Task: estimate the GFN1-xTB (tight binding) result for 3R-WS2 (R3m) (+6.75% shear strain between [11-20] and [0001]) (remark: doubtful: it relaxed to a cell whose proportions differ from the given one's by over 8%; without LO-TO splitting).
Answer: ω_max(Γ) 445 cm-1
When unstrained WS2 (P63/mmc) is measured, the highest zone-centre phonon is 438.3 cm⁻¹ (powder, 300 K, infrared reflectance).

Task: estimate the DFT-HSE06 result for Cs2SrF4 (cesium strontium fluoride) (I4/mmm, tetragonal) ((001)-plane biaxial strain: -0.5%).
Answer: lowest q = 0 optical phonon frequency ν_opt (minus sign if imaginary) 32.85 cm-1